At the MACE-MPA-0 (machine-learned potential) level, Ba2Lu2O5 [Ima2] (+1.5% biaxial strain in the (100) plane) shows a volume of 18.4 Å³ per atom.
At the rev-vdW-DF2 level, HBr phase III [Cmc2_1] shows a volume of 21.9 Å³ per atom. Experiment gives it a volume of 23.36 Å³/atom (diffraction).